First-principles data

* rhombohedral ordered Mg₀.₇₅Zn₀.₂₅O (R3̄m, no. 166): DFT-PBE calculated direct gap E_g,dir 3.153 eV
* monoclinic silicon(IV) sulfide (P2₁/c, no. 14): r2SCAN+D3(BJ) calculated direct gap E_g,dir 3.477 eV
* Cs4SnS4 (P-43m), +3.6% biaxial strain in the (001) plane: DFT-PBE calculated direct gap E_g,dir 2.279 eV
* triclinic H₂ZnSO₅ (P1̄, no. 2): DFT-r2SCAN calculated direct gap E_g,dir 5.183 eV
* orthorhombic ordered Cd₀.₂Hg₀.₄Zn₀.₄Te (Imm2, no. 44), uniaxial strain ∥ [100]: +2.25%, transverse dimensions constant: r2SCANh calculated direct gap E_g,dir 0.948 eV
* rhombohedral ordered In₀.₅Ga₀.₅S (R3m, no. 160): r2SCAN+D3(BJ) calculated direct gap E_g,dir 1.476 eV
* alpha-cristobalite silicon(IV) oxide, +2.4% isotropic strain within the (001) plane: revPBE+D3(BJ) calculated direct gap E_g,dir 5.798 eV; vs experiment: unstrained SiO2 (P42/mnm): optical gap = 8.75 eV (single crystal, 290 K, optical absorption threshold)
* cubic barium zirconium oxide (Pm3̄m, no. 221), in the unit cell of SrZrO₃: GW (G0W0 from PBEsol) calculated direct gap E_g,dir 5.042 eV; vs experiment: unstrained BaZrO3 (cubic perovskite, Pm-3m): smallest direct gap = 4.86 eV (UV-visible transmittance)
* trigonal GeSi₂ (P3m1, no. 156), uniaxial strain ∥ [0001]: -3%, transverse dimensions constant: r2SCANh calculated direct gap E_g,dir 1.626 eV
* tetragonal sodium lanthanum titanate (P4/mmm, no. 123): TPSS calculated direct gap E_g,dir 2.234 eV
* triclinic Se₅S (P1, no. 1), -1% [001] uniaxial strain: DFT (LDA) calculated direct gap E_g,dir 1.149 eV
* trigonal PbGe₅C₆ (P3m1, no. 156), in the unit cell of PbSi₅C₆: DFT-PBEsol calculated direct gap E_g,dir 1.438 eV
* BiScSTe2 (R3m): r2SCAN+D3(BJ) (remark: doubtful: the gap is so narrow that the bands may be crossed or inverted) calculated direct gap E_g,dir 0.240 eV
* TlCdLaMoO6 (F-43m): PBE0@PBE calculated direct gap E_g,dir 5.148 eV
* Ag2TaNbO6 (R-3), on the lattice of Na2TaNbO6: DFT-PBEsol calculated direct gap E_g,dir 1.493 eV
* rhombohedral CaMgF₂I₂ (R3̄m, no. 166): DFT-PBE calculated direct gap E_g,dir 3.298 eV
* tetragonal bismuth oxyselenide (I4/mmm, no. 139), -1.5% [001] uniaxial strain: HSEsol calculated direct gap E_g,dir 1.981 eV
* trigonal ordered In₀.₅Ga₀.₅N (P3m1, no. 156), at a pressure of 6 GPa: revPBE calculated direct gap E_g,dir 0.423 eV; vs experiment: In0.5Ga0.5N (alloy, wurtzite, P63mc): band gap = 1.75 eV (film, 295 K, optical absorption)
* monoclinic ordered Cd₀.₅Zn₀.₅ClBr (Cm, no. 8), biaxially strained by +3% in the (100) plane, cell otherwise fixed: DFT (LDA) calculated direct gap E_g,dir 2.999 eV
* tetragonal tellurium(II) iodide (P4₂/mnm, no. 136): HSE06@PBE calculated direct gap E_g,dir 1.483 eV
* Sr2ZrTiO6 (Amm2): DFT (LDA) calculated direct gap E_g,dir 2.858 eV
* TlSe-type thallium indium selenide: DFT-HSE06 calculated direct gap E_g,dir 1.210 eV; vs experiment: smallest direct gap = 1.36 eV (TlSe type, single crystal, forbidden direct transition fit, optical absorption)
* spinel MgRh₂O₄: HSE06@PBE calculated direct gap E_g,dir 2.903 eV
* trigonal ordered Sc₀.₅Al₀.₅N (P3m1, no. 156), +3% isotropic strain within the (0001) plane: GW (G0W0 from LDA) calculated direct gap E_g,dir 3.627 eV
* cubic perovskite caesium lead bromide, +2.4% [110] uniaxial strain: GW (G0W0 from PBEsol) calculated direct gap E_g,dir 2.723 eV
* RuTe2 (Pa-3): B3LYP (remark: doubtful: the step to a band edge, which was taken from another method's bands, may not hold here) calculated direct gap E_g,dir 1.429 eV
* SbScSeTe₂, ultrathin sheet: HSEsol calculated direct gap E_g,dir 1.329 eV
* Rb2TeO3 (C2/m): DFT-r2SCAN calculated direct gap E_g,dir 4.032 eV
* orthorhombic SnC₂O₆ (C222, no. 21): HSE06@PBE calculated direct gap E_g,dir 4.280 eV
* WMo3Te8 (P-6m2), +3% uniaxial strain along [1-100]: HSE06@PBE calculated direct gap E_g,dir 1.274 eV
* tetragonal Na₂SrV₄O₁₂ (P4/nbm, no. 125), +3% [110] uniaxial strain: DFT-HSE06 calculated direct gap E_g,dir 4.499 eV
* hexagonal aluminium nitride (P6̄m2, no. 187): DFT-HSE06 calculated direct gap E_g,dir 2.862 eV; vs experiment: AlN (F-43m): smallest direct gap = 5.93 eV (film, spectroscopic ellipsometry)